Measurements on Cs2O (R-3m) find a volume of 33.10 Å³/atom (diffraction). At the vdW-DF2 level, Cs2O [R-3m] (remark: doubtful: it relaxed to a cell whose proportions differ from the given one's by over 8%) shows a volume of 35.9 Å³ per atom.
At the PBE+D3(BJ) level, GaNbS4 [P2/m, no. 10] (under biaxial strain of -1% in the (100) plane) shows a volume of 19.1 Å³ per atom.
According to vdW-DF, WMo3S3Te5 [Pm, no. 6] has a volume of 25.8 Å³ per atom.
In experiments on unstrained GaP (F-43m), the volume is 20.24 Å³/atom (diffraction). According to DFT (LDA), GaP [R-3m, no. 166] (under biaxial strain of -1.5% in the (0001) plane) has a volume of 19.6 Å³ per atom.